strontium nickel ruthenium germanide (SrNiRuGe$_2$) (F222) / PET-OMat-S (machine-learned potential) / volume per atom 19 Å3/atom
manganese selenide (MnSe) (Cmc2$_1$) / r2SCANh / volume per atom 25 Å3/atom [experiment: MnSe (P63mc): volume 24.70 Å³/atom (diffraction)]
scandium gallium nitride (ScGaN$_2$) (R3m) / hybrid DFT (HSE06) / volume per atom 13 Å3/atom
Rh2CdHg3 (Cmmm), +3% uniaxial strain along [010] / PET-OMat-S (machine-learned potential) / volume per atom 19 Å3/atom
osmium ruthenium selenide (Os$_3$RuSe$_8$) (R$\bar{3}$) / PET-OMAD-S (machine-learned potential) / volume per atom 17 Å3/atom
V$_3$In intermetallic (Cmmm) / DFT (r2SCAN) / volume per atom 15 Å3/atom
iron cobalt aluminum carbide (FeCo$_2$AlC) (P4/mmm) / DFT (PBEsol) / volume per atom 10 Å3/atom
lead strontium oxide (Pb$_3$SrO$_4$) (Cmmm) / optB88-vdW / volume per atom 18 Å3/atom